Formula	Space group	System	Theory	Remark	V/N [A^3/atom]	experimental value
HfNbC2	P4/mmm	-	DFT (LDA)	-	11	-
FeMn₂Tb	No. 166	-	DFT-PBE	-	15	-
MoSnSe₄	No. 187	under 6 GPa	rev-vdW-DF2	-	21	-
Nb₂CN	No. 129	-	DFT (r2SCAN)	-	11	-
Li₃Mn₂La	No. 191	uniaxial strain ∥ [1-100]: -1.2%	PET-OMat-S (machine-learned potential)	-	20	-
ordered Sc₀.₅In₀.₅N	No. 166	-	RPBE	-	12	-
SnGe2SiO8	C2/m	+0.5% uniaxial strain along [001]	MACE-MPA-0 (machine-learned potential)	-	10	-
LaYCuS4	I4mm	at 20 GPa	PET-MAD-S 1.6 (machine-learned potential)	-	17	-
MnIr	No. 12	-0.75% biaxial strain parallel to (001)	PET-OMat-S (machine-learned potential)	-	13	unstrained MnIr (P4/mmm): volume 13.53 Å³/atom (diffraction)
Ga₂InScO₆	No. 156	under 6 GPa	DFT-PBEsol	-	11	-
Ga₂InYO₆	No. 8	uniaxial strain ∥ [100]: +2.4%	DFT-PBE	-	13	-
ordered In₀.₅Al₀.₅P	No. 115	uniaxial strain ∥ [001]: -1%	MACE-MPA-0 (machine-learned potential)	-	23	-
ordered GaSb₀.₇₅As₀.₂₅	No. 215	uniaxial strain ∥ [001]: +1%	DFT (LDA)	-	26	-
ScLuYLaO₆	No. 146	-	DFT-PBEsol	-	16	-
GaAlNAs	P3m1	-	DFT-PBE	-	17	-
PbCdLa₃Ca₃	No. 166	-	DFT-PBE	-	34	-
Zn₂Cd₄S₅Te	No. 156	under 1 GPa	DFT-PBE	-	25	-
ReSnTe₄	No. 187	-	rev-vdW-DF2	-	28	-
In₃P₂Sb	No. 22	-	vdW-DF-cx	-	29	-
BaH₂	No. 225	-	DFT-PBEsol	-	21	BaH2 (Pnma): volume 18.54 Å³/atom (diffraction)
NbTiPb₂O₆	No. 123	under 5 GPa	SevenNet-0 (machine-learned potential)	-	13	-
Bi₃Li₂NaS₆	No. 12	+1.5% biaxial strain parallel to (010)	DFT (r2SCAN)	-	23	-
GeBiSbTe₄	No. 160	-	DFT (LDA)	-	30	-
trigonal Te	No. 154	-	PET-MAD-S 1.6 (machine-learned potential)	doubtful: it relaxed to a cell whose proportions differ from the given one's by over 8%	37	volume 33.77 Å³/atom (diffraction)